ordered Sn$_{1.5}$Si$_{2.5}$GeC$_3$ [P3m1], biaxially strained by -0.8% in the (0001) plane
functional: r2SCAN meta-GGA
computed band gap: 0.00 eV

nickel carbodiimide [P6$_3$/mmc]
functional: SevenNet-l3i5 (machine-learned potential)
ΔH$_f$: 0.25 eV atom⁻¹

AuAlSnSe4 [I-4]
functional: MACE-MPA-0 (machine-learned potential)
cell volume per atom: 27.4 Å^3/atom

ordered ZnGa$_{1.5}$Al$_{0.5}$O$_4$ [R-3m], [1-100]–[0001] shear strain: +5.4%
functional: DFT (PBEsol)
computed direct gap E$_g$,dir: 2.803 eV

ordered In$_{0.75}$Ga$_{0.25}$P$_{0.25}$As$_{0.75}$ [P3m1], biaxially strained by -1.5% in the (0001) plane
functional: r2SCAN meta-GGA
strain energy E$_s$: 5.369 meV per atom
⟨σ$_∥$⟩ (tension positive): -2.176 GPa

Fe$_2$Ni$_9$Si [P4/mmm]
functional: HSE06 hybrid DFT
cell volume per atom: 11.1 Å^3/atom

CsMoSO$_6$ [P312]
functional: HSE06 hybrid DFT
computed band gap: 1.81 eV

MnFe$_2$Pt$_2$Ni [P4/mmm]
functional: DFT (PBEsol)
remark: not the ground state
ΔH$_f$: -0.10 eV atom⁻¹

Zr$_3$Pt$_2$NiGe$_3$ [P3m1]
functional: r2SCAN meta-GGA
electron band mass: 1.14 mₑ

ordered Mg$_{0.25}$Zn$_{0.75}$S [P3m1]
functional: r²SCAN+D4
electron band mass: 0.21 mₑ

Ru4IrRhSi2 [P-4m2]
functional: PET-OMat-S (machine-learned potential)
ΔH$_f$: -0.03 eV atom⁻¹

Ag$_2$SiS$_3$ [P2$_1$/c], biaxially strained by +3% in the (001) plane
functional: r2SCAN meta-GGA
maximum distance from S to its first-shell neighbors: 2.182 Å
lattice strain perpendicular to the (001) planes: -3.494 %

Pd$_2$AgSn [P4/mmm]
functional: DFT (PBEsol)
lowest zone-center optical phonon frequency (negative if imaginary): 97.69 cm-1

L10 VRh
functional: GW (G0W0 from PBEsol)
computed band gap: 0.00 eV

ScNbN$_2$ [P-6m2]
functional: DFT-LDA
remark: doubtful: it includes the strain energy of another functional's geometry
configurational energy (P63/mmc ordering taken as zero): 177.8 meV per atom

Ga$_6$P$_2$AsSb$_3$ [P3m1]
functional: vdW-DF-C09
cell volume per atom: 25.4 Å^3/atom

neon [P6$_3$/mmc]
functional: SOGGA
electron band mass: 0.76 mₑ
experiment: Ne (solid, Fm-3m): electron mass = 0.5 m_e (from Wannier series of CH3I impurity, impurity exciton spectra)

triclinic silver dimolybdate, biaxially strained by -2% in the (100) plane
functional: GW (G0W0 from r²SCAN)
computed direct gap E$_g$,dir: 3.655 eV
experiment: unstrained Ag2Mo2O7 (P-1): smallest direct gap = 2.71 eV (diffuse reflectance)

L12 ZrPt$_3$
functional: RPA@r²SCAN
ΔH$_f$: -1.09 eV atom⁻¹
experiment: ZrPt3 (P63/mmc): formation enthalpy = -552 kJ/mol (298 K)

Mo$_2$Sn$_3$S$_6$Se$_4$ [P3m1]
functional: rev-vdW-DF2
cell volume per atom: 22.0 Å^3/atom

ordered V$_2$CSn$_{0.5}$Ge$_{0.5}$ [P-6m2]
functional: DFT (PBEsol)
cell volume per atom: 12.3 Å^3/atom

TaIr5 [C2/m]
functional: BLYP
ΔH$_f$: -0.37 eV atom⁻¹

baddeleyite-type titania [P2$_1$/c]
functional: GLLB-SC
m$_h$* (harmonic average over directions): 1.262 mₑ
experiment: TiO2 (anatase, I41/amd): hole mass = 0.8 m_e (298 K)

CaEuFe4Si4 [Cmmm], -3% biaxial strain in the (010) plane
functional: SCAN+rVV10
total magnetic moment per atom: 1.22 μB per atom

ordered Hf$_{2.5}$Ti$_{0.5}$CN$_2$ [C2/m], biaxially strained by +0.5% in the (001) plane
functional: r2SCAN meta-GGA
cell volume per atom: 11.6 Å^3/atom

Mg2BiI [P4/mmm]
functional: DFT-LDA
electronic density of states near the Fermi level (within about 0.2 eV): 0.331 states/eV per atom
mean Fermi speed: 5.460 10⁵ m/s

W4Ta3ReSn4 [Amm2, orthorhombic]
functional: r²SCAN+rVV10
ΔH$_f$: 0.06 eV atom⁻¹

CsInZnSe$_2$ [Cmme]
functional: r²SCAN+D4
electron band mass: 0.24 mₑ

Ni3Cu [Pmmn]
functional: r2SCAN meta-GGA
total magnetic moment per atom: 0.47 μB per atom

C$_{12}$H$_{12}$N$_2$Te$_2$ [P-1]
functional: rVV10
m$_h$* (harmonic average over directions): 1.053 mₑ

ordered PbCdS$_{1.75}$Se$_{0.25}$ [P3m1]
functional: r2SCAN meta-GGA
computed direct gap E$_g$,dir: 1.205 eV

ZrTiS4 [P2/m], +3% biaxial strain in the (100) plane, other dimensions held
functional: DFT-LDA
strain energy E$_s$: 16.79 meV per atom
⟨σ$_∥$⟩ (tension positive): 4.859 GPa